First-principles data

Within HSEsol, a (010)-oriented monoclinic BiSrO$_{2}$Cl surface in P2$_{1}$/m (4.2 Å thick) is found to have a theoretical band-gap energy of 4.19 eV. In the lab, bulk BiSrO2Cl (Cmcm) shows a band gap of 3.5 eV (powder). Within AM05, Ca3Pt2Rh2Ge4 in C2/m is found to have a density of states N(E) averaged over approximately E$_{F}$ ± 0.4 eV of 0.401 states/eV per atom. Within BEEF-vdW, trigonal VW$_{3}$S$_{5}$Se$_{3}$ in P3m1 is found to have a density of states N(E) averaged over approximately E$_{F}$ ± 0.4 eV of 0.158 states/eV per atom, an electron spin polarization in an energy window around E$_{F}$ of -30.89 % and a maximum spin magnetic moment on a single atom of 0.890 Bohr magnetons. A neutral ruthenium-on-titanium antisite (site 1 of 4) in monoclinic Ni$_{3}$RuTi$_{4}$Si$_{4}$ in Pm (24 atoms per supercell, pure elements as reference) was studied in TM (remark: doubtful: it includes the strain energy of another functional's geometry), where its formation enthalpy equals 0.87 eV.